Computed values

According to DFT-HSE06, Ba$_2$PtNi$_3$ (R$\bar{3}$m) has a density of states N(E) averaged over approximately E$_F$ ± 0.2 eV of 0.123 states/eV per atom, a Hill shear modulus of 26.08 GPa, a Hill-averaged Young's modulus of 70.72 GPa, an elastic modulus C$_{11}$ of 118.4 GPa, an elastic modulus C$_{12}$ of 59.46 GPa and an elastic modulus C$_{13}$ of 63.14 GPa.
According to DFT-r2SCAN, La$_5$Pb$_2$O$_{12}$ (C2/m) has a mean atomic volume of 16.5 Å³/atom.
At the rMS-RPBEl level, Yb$_2$Eu$_2$Bi$_2$O (I4/mmm) (remark: doubtful: the average over energy may be far from the value at the Fermi level itself, and can even change the other way) shows a density of states N(E) averaged over approximately E$_F$ ± 0.2 eV of 0.860 states/eV per atom.
At the DFT-PBEsol level, CuZnGa$_2$ (Cmcm) ((010)-plane biaxial strain: -3%) shows a mean atomic volume of 14.7 Å³/atom.
At the PBEsol+U level, delafossite PdCoO2 (R-3m) (-1% uniaxial strain along [0001]) shows a computed electronic band gap of 0.00 eV. As measured, unstrained PdCoO2 (R-3m) has a band gap of 0 eV (a metal, no gap).
According to DFT-PBEsol, AlVTa$_2$O$_8$ (I$\bar{4}$) has a heat of formation of -2.78 eV per atom.
According to DFT-r2SCAN, Mg$_4$IrPtAl$_2$ (P$\bar{6}$m2) ((0001)-plane biaxial strain: +2%) has a computed electronic band gap of 0.00 eV.
According to DFT-PBEsol, Pd7LiCu4 (Pmm2) has a mean atomic volume of 13.4 Å³/atom.
According to PET-MAD-S 1.6 (machine-learned potential), ordered GaP$_{0.4}$As$_{0.2}$Sb$_{0.4}$ (R3m) has a heat of formation of -0.33 eV per atom.
At the DFT-r2SCAN level, Sr$_2$RhFeGe$_2$ (P$\bar{4}$m2) (with the lattice vectors of Sr$_2$RhFeSi$_2$) shows a total magnetic moment per atom of 0.38 μB per atom.
According to MACE-MPA-0 (machine-learned potential), Rh$_2$PbAs (Pmc2$_1$) has a heat of formation of -0.23 eV per atom.
At the rev-vdW-DF2 level, AlGaS$_2$Se (Cmc2$_1$) ((010)-plane biaxial strain: +1.6%) shows a computed electronic band gap of 1.94 eV.
At the DFT-PBEsol level, NaAlSe$_2$ (I$\bar{4}$2d) shows an elastic modulus C$_{44}$ of 16.78 GPa, a Hill shear modulus of 6.87 GPa, a Hill-averaged Young's modulus of 19.11 GPa, a Poisson's ratio ν$_H$ in the Hill approximation of 0.392, an aggregate compressional wave velocity V$_P$ of 3.397 km/s and a polycrystalline transverse sound velocity of 1.434 km/s.
At the DFT-PBEsol level, PtSiGe (P4/nmm) shows a mean atomic volume of 17.0 Å³/atom.
According to HSE06+D3(BJ), C13H17F2N5O2Pt (P-1) has a computed electronic band gap of 2.63 eV.
According to AM05, ordered Sr$_{0.5}$Ca$_{0.5}$FeO$_2$ (I4/mmm) has a total magnetic moment per atom of 0.80 μB per atom.
According to DFT-HSE06, GaAl4As4Sb (Imm2) (+1.5% biaxial strain in the (001) plane, other dimensions held) has an avg. NN distance r$_{NN}$ of 2.511 Å, a shortest As–neighbor distance in the first coordination shell of 2.495 Å and a distance from As to its farthest first-shell neighbor of 2.507 Å.
According to PET-OMat-S (machine-learned potential), Cu$_6$MgGe (Cmmm) (Cmmm ordered phase) has a B$_0$ of 110 GPa.
At the DFT-r2SCAN level, Y$_3$PdIn$_5$ (P$\bar{6}$2m) (-1.5% strain applied along the [1$\bar{1}$00] axis) shows a unit cell dimension a of 7.376 Å, a c-axis lattice parameter of 4.514 Å, a mass per unit volume of 7.326 g/cc, an avg. NN distance r$_{NN}$ of 2.910 Å, a shortest Y–neighbor distance in the first coordination shell of 2.985 Å and a distance from Y to its farthest first-shell neighbor of 3.509 Å.
At the DFT (LDA) level, CdSn$_3$O$_4$ (I4mm) shows a hole effective mass (harmonic mean over directions) of 0.573 m_0.
At the DFT-PBEsol level, BaMn2F6 (P-31m) shows a mass per unit volume of 4.079 g/cc, an avg. NN distance r$_{NN}$ of 2.164 Å, a unit cell dimension a of 5.567 Å, a c-axis lattice parameter of 5.480 Å and an avg. NN distance at the Ba site (6 neighbors) of 2.594 Å.
According to vdW-DF-cx, Ru$_3$Pt (Imm2) (under +4.5% shear between [100] and [010]) has a density of states N(E) averaged over approximately E$_F$ ± 0.2 eV of 1.075 states/eV per atom and an average electron speed at the Fermi level of 3.817 10⁵ m/s.
At the DFT-PBEsol level, zinc aluminate spinel ((111)-plane biaxial strain: +1.2%) shows a computed electronic band gap of 3.70 eV.
According to TM, Sc$_3$Pd$_2$GaSn$_3$ (P$\bar{6}$) (with the lattice vectors of Sc$_3$Pd$_2$Al$_3$Ga) has a density of states N(E) averaged over approximately E$_F$ ± 0.2 eV of 0.373 states/eV per atom.